DFT results

We ran CHGNet 0.3.0 (machine-learned potential) on α-PbO2-type ZnF2 and found that its isotropic shear modulus μ (Hill approximation) is 25.17 GPa, its VRH Young's modulus is 69.26 GPa, its isotropic Poisson ratio (VRH) is 0.376, its polycrystalline longitudinal elastic wave velocity vl is 5.157 km s⁻¹, its isotropic aggregate VS is 2.302 km s⁻¹ and its elastic-constant Debye temperature TD is 337.3 K. In the lab, ZnF2 (P42/mnm) shows a shear modulus of 39.4 GPa. In the lab, ZnF2 (rutile, P42/mnm) shows a Poisson's ratio of 0.341 (298 K, Hill average of single-crystal constants, ultrasonic pulse), a longitudinal speed of sound of 5.737 km/s (298 K, Hill average of single-crystal constants, ultrasonic pulse), a transverse speed of sound of 2.82 km/s (296 K, isotropic Hill average from single-crystal elastic constants, ultrasonic pulse) and a Debye temperature of 294 K (from Moessbauer effect, Zn-67 Moessbauer).

We ran MACE-MPA-0 (machine-learned potential) on cubic NiMoWNb (F-43m, #216) and found that its isotropic shear modulus μ (Hill approximation) is 42.32 GPa, its VRH Young's modulus is 119.7 GPa, its stiffness matrix element C11 is 252.3 GPa, its stiffness matrix element C12 is 223.5 GPa, its stiffness matrix element C44 is 83.69 GPa and its isotropic Poisson ratio (VRH) is 0.414.

When NbVC2 (R3m) is calculated with PET-OMAD-S (machine-learned potential), the isotropic shear modulus μ (Hill approximation) is 57.27 GPa, the VRH Young's modulus is 157.1 GPa, the stiffness matrix element C11 is 292.1 GPa, the stiffness matrix element C12 is 176.2 GPa, the stiffness matrix element C13 is 153.6 GPa and the stiffness matrix element C33 is 284.2 GPa.

When PdInSn2 (P-3m1) is calculated with PET-OMat-S (machine-learned potential), the isotropic shear modulus μ (Hill approximation) is 12.45 GPa, the VRH Young's modulus is 34.67 GPa, the stiffness matrix element C11 is 63.76 GPa, the stiffness matrix element C12 is 50.63 GPa, the stiffness matrix element C13 is 38.71 GPa and the stiffness matrix element C33 is 101.7 GPa.

We ran PET-OMat-S (machine-learned potential) on trigonal ordered Zn0.5Hg0.5S (P3m1, #156) and found that its isotropic shear modulus μ (Hill approximation) is 23.48 GPa, its VRH Young's modulus is 62.05 GPa, its stiffness matrix element C11 is 84.35 GPa, its stiffness matrix element C12 is 42.33 GPa, its stiffness matrix element C13 is 39.31 GPa and its stiffness matrix element C33 is 112.9 GPa.

When tetragonal V2Ba3O7 (I4/mmm, #139) is calculated with SevenNet-0 (machine-learned potential), the isotropic shear modulus μ (Hill approximation) is 46.46 GPa, the VRH Young's modulus is 118.9 GPa, the stiffness matrix element C11 is 146.6 GPa, the stiffness matrix element C12 is 60.79 GPa, the stiffness matrix element C13 is 58.80 GPa and the stiffness matrix element C33 is 160.7 GPa.

We ran MACE-MPA-0 (machine-learned potential) on trigonal Zn6S2Se3Te (P3m1, #156) and found that its isotropic shear modulus μ (Hill approximation) is 23.80 GPa, its VRH Young's modulus is 62.59 GPa, its stiffness matrix element C11 is 88.62 GPa, its stiffness matrix element C12 is 43.37 GPa, its stiffness matrix element C13 is 33.13 GPa and its stiffness matrix element C33 is 111.8 GPa.

We ran MACE-MPA-0 (machine-learned potential) on hcp Zn and found that its isotropic shear modulus μ (Hill approximation) is 22.26 GPa, its VRH Young's modulus is 58.84 GPa, its stiffness matrix element C11 is 130.2 GPa, its stiffness matrix element C12 is 55.50 GPa, its stiffness matrix element C13 is 44.05 GPa and its stiffness matrix element C33 is 44.12 GPa. In the lab, it shows a shear modulus of 36 GPa (hcp, polycrystal), a Young's modulus of 104.5 GPa (hcp), a C11 of 163.7 GPa (single crystal, 300 K), a C12 of 34.2 GPa (hcp, single crystal, 298 K), a C13 of 50.1 GPa (hcp, single crystal, 298 K) and a C33 of 61 GPa (single crystal, 298 K, adiabatic).

When InGaTe3 (P63/mmc) is calculated with r2SCAN meta-GGA (remark: doubtful), the isotropic shear modulus μ (Hill approximation) is 10.68 GPa, the VRH Young's modulus is 29.68 GPa, the stiffness matrix element C11 is 59.57 GPa, the stiffness matrix element C12 is 52.69 GPa, the stiffness matrix element C13 is 23.53 GPa and the stiffness matrix element C33 is 82.65 GPa.

When tetragonal ordered Cs0.5K0.5F (P4/mmm, #123) is calculated with PET-MAD-S 1.6 (machine-learned potential), the isotropic shear modulus μ (Hill approximation) is 11.32 GPa, the VRH Young's modulus is 29.58 GPa, the stiffness matrix element C11 is 41.13 GPa, the stiffness matrix element C12 is 25.40 GPa, the stiffness matrix element C13 is 9.77 GPa and the stiffness matrix element C33 is 57.29 GPa.

We ran PET-MAD-S 1.6+D3(BJ) (machine-learned potential) on CsSnI3 (Pm-3m) (on the lattice of CsSnBr3) and found that its isotropic shear modulus μ (Hill approximation) is 14.59 GPa, its VRH Young's modulus is 39.22 GPa, its stiffness matrix element C11 is 92.88 GPa, its stiffness matrix element C12 is 16.38 GPa, its stiffness matrix element C44 is 6.63 GPa and its isotropic Poisson ratio (VRH) is 0.344.

We ran MACE-MPA-0 (machine-learned potential) on tetragonal TiSiC2 (P-4m2, #115) and found that its isotropic shear modulus μ (Hill approximation) is 44.16 GPa, its VRH Young's modulus is 121.3 GPa, its stiffness matrix element C11 is 272.7 GPa, its stiffness matrix element C12 is 73.16 GPa, its stiffness matrix element C13 is 135.2 GPa and its stiffness matrix element C33 is 202.0 GPa.

When cubic InN (F-43m, #216) is calculated with DFT (PBE), the isotropic shear modulus μ (Hill approximation) is 51.50 GPa, the VRH Young's modulus is 135.3 GPa, the stiffness matrix element C11 is 158.2 GPa, the stiffness matrix element C12 is 102.3 GPa and the stiffness matrix element C44 is 77.53 GPa.

When rhombohedral ordered In2S1.5Se1.5 (R32, #155) is calculated with r2SCAN meta-GGA, the isotropic shear modulus μ (Hill approximation) is 22.70 GPa, the VRH Young's modulus is 61.77 GPa, the stiffness matrix element C11 is 115.1 GPa, the stiffness matrix element C12 is 67.77 GPa and the stiffness matrix element C13 is 48.67 GPa.

When rhombohedral Ni4Sb3S5 (R3, #146) is calculated with MACE-MPA-0 (machine-learned potential), the isotropic shear modulus μ (Hill approximation) is 45.40 GPa, the VRH Young's modulus is 117.0 GPa, the stiffness matrix element C11 is 138.6 GPa, the stiffness matrix element C12 is 56.25 GPa, the stiffness matrix element C13 is 70.71 GPa and the stiffness matrix element C33 is 165.0 GPa.

We ran SevenNet-l3i5 (machine-learned potential) on cubic NiFeVGe (F-43m, #216) and found that its isotropic shear modulus μ (Hill approximation) is 37.67 GPa, its VRH Young's modulus is 106.9 GPa, its stiffness matrix element C11 is 232.4 GPa, its stiffness matrix element C12 is 216.3 GPa, its stiffness matrix element C44 is 90.55 GPa and its isotropic Poisson ratio (VRH) is 0.420.

When hexagonal-diamond Ge is calculated with revPBE, the isotropic shear modulus μ (Hill approximation) is 41.20 GPa, the VRH Young's modulus is 101.2 GPa, the stiffness matrix element C11 is 125.5 GPa, the stiffness matrix element C12 is 40.37 GPa, the stiffness matrix element C13 is 22.39 GPa and the stiffness matrix element C33 is 136.4 GPa. Measurements on Ge (Fd-3m) find a shear modulus of 54.6 GPa and a Young's modulus of 133 GPa (polycrystal, 298 K).

We ran MACE-MPA-0 (machine-learned potential) on cubic NiVSi (F-43m, #216) and found that its isotropic shear modulus μ (Hill approximation) is 61.03 GPa, its VRH Young's modulus is 163.3 GPa, its stiffness matrix element C11 is 228.8 GPa, its stiffness matrix element C12 is 136.9 GPa, its stiffness matrix element C44 is 73.83 GPa and its isotropic Poisson ratio (VRH) is 0.338.

When rhombohedral ordered Zr0.8Hf0.2N (R-3m, #166) is calculated with SevenNet-l3i5 (machine-learned potential), the isotropic shear modulus μ (Hill approximation) is 122.8 GPa, the VRH Young's modulus is 315.7 GPa, the stiffness matrix element C11 is 406.5 GPa, the stiffness matrix element C12 is 159.5 GPa, the stiffness matrix element C13 is 177.7 GPa and the stiffness matrix element C33 is 362.4 GPa.

We ran PET-OMAD-S (machine-learned potential) on trigonal PbSn2Si (P3m1, #156) and found that its isotropic shear modulus μ (Hill approximation) is 16.53 GPa, its VRH Young's modulus is 43.86 GPa, its stiffness matrix element C11 is 64.45 GPa, its stiffness matrix element C12 is 31.68 GPa, its stiffness matrix element C13 is 26.89 GPa and its stiffness matrix element C33 is 79.81 GPa.

We ran PET-OMat-S (machine-learned potential) on monoclinic AlSc5N6 (C2/m, #12) and found that its isotropic shear modulus μ (Hill approximation) is 144.5 GPa and its VRH Young's modulus is 348.8 GPa.

We ran SevenNet-0 (machine-learned potential) on monoclinic ZrGe2Si3N8 (C2, #5) and found that its isotropic shear modulus μ (Hill approximation) is 73.18 GPa, its VRH Young's modulus is 190.9 GPa, its isotropic Poisson ratio (VRH) is 0.304, its polycrystalline longitudinal elastic wave velocity vl is 7.571 km s⁻¹, its isotropic aggregate VS is 4.014 km s⁻¹ and its elastic-constant Debye temperature TD is 595.1 K.

When rhombohedral NbZrH4 (R-3m, #166) is calculated with PET-OMat-S (machine-learned potential), the isotropic shear modulus μ (Hill approximation) is 39.46 GPa, the VRH Young's modulus is 108.6 GPa, the stiffness matrix element C11 is 211.8 GPa, the stiffness matrix element C12 is 108.9 GPa, the stiffness matrix element C13 is 114.5 GPa and the stiffness matrix element C33 is 213.5 GPa.

When orthorhombic PtFeSr (Imma, #74) is calculated with PET-OMat-S (machine-learned potential), the isotropic shear modulus μ (Hill approximation) is 40.10 GPa and the VRH Young's modulus is 104.5 GPa.